Compound & Symmetry & Theory & Remark & Formation enthalpy [eV/atom] & experiment \\
\hline
KLaSn$_2$O$_6$ & P4/mmm & LDA & doubtful: it includes the strain energy of another functional's geometry & -2.48 & - \\
B2 NiHf & - & MACE-MPA-0 (machine-learned potential) & - & -0.43 & NiHf (Cmcm): formation enthalpy = -96.7 kJ/mol, or -0.501 eV per atom (by direct synthesis calorimetry) \\
Sr$_2$Cu$_2$HgO$_2$Se$_2$ & I4/mmm & GAM & - & -0.80 & - \\
KBa$_2$O$_6$Br & R$\bar{3}$ & PBEsol & - & -1.51 & - \\
Sr$_3$In$_2$Cu$_2$O$_5$Se$_2$ & I4/mmm & SevenNet-l3i5 (machine-learned potential) & - & -1.65 & - \\
B7P2AsSb4 & R3m & PET-MAD-S 1.6 (machine-learned potential) & - & 0.14 & - \\
PdSe$_5$ & C2/m & TM & doubtful: it relaxed to a cell whose proportions differ from the given one's by over 8% & -0.08 & - \\
Sr$_2$LuRuO$_6$ & P4/mmm & PBEsol & not the ground state & -2.38 & - \\
BaZnSn$_3$ & I4mm & r²SCAN & - & -0.40 & - \\
SnHg$_2$STe$_2$ & C2/m & r²SCAN & - & -0.17 & - \\
AgAuCdSiSe$_4$ & I$\bar{4}$ & HSE06 & - & -0.40 & - \\
VW$_3$NiSi$_7$ & Pmm2 & PBEsol & - & 0.01 & - \\